DFT results

HSE06 hybrid DFT run on TaMoTiC₃ (space group P3m1, #156), pressurized to 12 GPa finished: calculated E_gap = 0.00 eV
rev-vdW-DF2 run on TaSnS₂Te₂ (space group P3m1, #156) finished: E_f = -0.43 eV/atom
vdW-DF-C09 run on Cs2AgBiCl6 double perovskite (space group Fm-3m), -2.25% biaxial strain in the (001) plane finished: mean atomic volume = 29.9 Å³/atom; vs experiment: unstrained Cs2AgBiCl6 (Fm-3m): volume = 31.43 Å³/atom (293 K, diffraction)
HISS+SOC run on SrAu2Sn2 (space group P4/nmm) finished: calculated E_gap = 0.00 eV
r2SCAN meta-GGA run on PbRb₂Sb₂ (space group Ibam, #72) finished: Debye characteristic temperature from elastic data = 98.59 K
HSE06 hybrid DFT run on CdMgCa₄P₂As₂ (space group Cm, #8), under biaxial strain of +0.5% in the (001) plane finished: largest P–ligand distance in the first coordination shell = 2.960 Å, strain along the (001) plane normal = -0.438 %
LDA+U run on ZnCdPb₂O₂S₂ (space group P3m1, #156) finished: calculated lowest direct band-gap energy E_dir = 1.927 eV
DFT-LDA run on Ru₂CeAs₂ (space group I4/mmm, #139), +2% biaxial strain in (001), no Poisson relaxation finished: net magnetic moment μ = 0.11 μB/atom; vs experiment: unstrained Ru2CeAs2 (I4/mmm): saturation moment per atom = 0.234 μB (powder, in a saturating field, along c, 2 K, high-field magnetisation along the easy axis)
DFT (PBEsol) run on Ti₃ZrB₂ (space group P1, #1), P1 ordered phase, 46% dissimilar pairs finished: E_f = -0.50 eV/atom
GFN1-xTB (tight binding) run on Sn₃Ge₂ (space group Cm, #8), [100]–[010] shear strain: +3.6% finished: strain energy = -1.321 meV per atom, shear stress = -0.606 GPa
r2SCANh run on PbN₃Br (space group P2₁/m, #11) finished: absorption edge at α = 10 μm⁻¹ = 3.979 eV, R at 589 nm = 17.53 %, n at 589 nm = 2.441, optical extinction coefficient at a wavelength of 589 nm = 0.000, n at 193 nm = 1.838, optical extinction coefficient at a wavelength of 193 nm = 1.880
DFT (PBEsol) run on Pt₂Co₄Fe₂Mn (space group P3m1, #156), +2% biaxial strain in (0001), no Poisson relaxation finished: mean nearest-neighbour distance = 2.489 Å, distance from iron to the closest atom in its first coordination shell = 2.422 Å, largest Fe–ligand distance in the first coordination shell = 2.669 Å
r2SCAN meta-GGA run on IrLiS₂ (space group P3̄m1, #164) finished: Debye characteristic temperature from elastic data = 342.1 K
AM05 run on Sr₂Ba₂Se₃Te (space group Pmmm, #47), under biaxial strain of -1% in the (001) plane finished: calculated E_gap = 2.08 eV
evGW0@r2SCAN run on Al2PAs (space group Pmn21), +2.4% uniaxial strain along [010] finished: calculated lowest direct band-gap energy E_dir = 2.584 eV
HSE06+D3 run on C₄H₆O₂Te₂ (space group P1̄, #2) finished: mean atomic volume = 13.5 Å³/atom
PET-MAD-S 1.6+D3(BJ) (machine-learned potential) run on C₃H₅N₃O₄ (space group Cc, #9), pressurized to 3 GPa (remark: without LO-TO splitting) finished: highest phonon wavenumber at q = 0 (without LO–TO splitting) = 3362 cm-1; vs experiment: C3H5N3O4 (Cc) at ambient pressure: highest zone-centre phonon = 3142 cm⁻¹ (infrared)
r2SCAN meta-GGA run on CaPb2S3 (space group P-3m1) finished: bulk modulus K = 59 GPa
MACE-MPA-0 (machine-learned potential) run on Sr₃SiO (space group Pnma, #62), under biaxial strain of +2.4% in the (001) plane finished: strain energy = 7.982 meV per atom, ⟨σ∥⟩ (tension positive) = 1.959 GPa
r2SCAN meta-GGA run on Bi₂FeY₆ (space group P6̄2m, #189) finished: electronic DOS in a window of about ±0.2 eV centered on the Fermi energy = 0.885 states/eV per atom, spin polarization ratio near the Fermi energy = -17.00 %, highest spin moment of any atom = 2.812 μ_B, orbital moment of the most magnetic element = 0.037 μ_B
DFT (PBEsol) run on W2Mo2SSe7 (space group P3m1) finished: calculated lowest direct band-gap energy E_dir = 0.808 eV
DFT (PBEsol) run on Al₃InN₂As₂ (space group R3m, #160) finished: electronic DOS in a window of about ±0.2 eV centered on the Fermi energy = 0.114 states/eV per atom
TPSS run on Pt2Si (space group I4/mmm) (remark: doubtful: it includes the strain energy of another functional's geometry) finished: E_f = -0.67 eV/atom; vs experiment: formation enthalpy = -213.4 kJ/mol, or -0.73719 eV/atom
BEEF-vdW run on Ga7As6Sb (space group R3m), +2% biaxial strain in the (0001) plane finished: mean atomic volume = 25.9 Å³/atom
vdW-DF-cx run on ruthenium monosilicide (space group Pmmn, #59) (remark: doubtful: it includes the strain energy of another functional's geometry) finished: E_f = -0.46 eV/atom; vs experiment: RuSi (phase not stated): formation enthalpy = -0.347 eV/atom (298 K)
r2SCAN meta-GGA run on Ga₂Ni₄La₂Ca (space group C2/m, #12), [001]–[010] shear strain: +2.25% finished: mean nearest-neighbour distance = 2.565 Å, distance from gallium to the closest atom in its first coordination shell = 2.367 Å, largest Ga–ligand distance in the first coordination shell = 2.545 Å
WC run on LaRhAuGa2 (space group P4/nmm) finished: calculated E_gap = 0.00 eV
MACE-MPA-0 (machine-learned potential) run on AgAuMg (space group I4mm, #107) finished: bulk modulus K = 78 GPa
DFT (PBEsol) run on BiNiAu₅ (space group P4/mmm, #123) finished: mean atomic volume = 18.9 Å³/atom
vdW-DF-C09 run on Al₃Ni₅ (space group Cmmm, #65) (remark: doubtful: it includes the strain energy of another functional's geometry) finished: E_f = -0.57 eV/atom
r2SCAN+D3(BJ) run on 1T-Sc2CCl2 (space group P-3m1) finished: c13 = 10.93 GPa, c33 = 48.92 GPa, c44 = 11.10 GPa, isotropic Poisson ratio (VRH) = 0.241
DFT (PBEsol) run on Zr5Mn4Ru (space group P4/mmm), on the lattice of Nb5Mn4Ru finished: calculated E_gap = 0.00 eV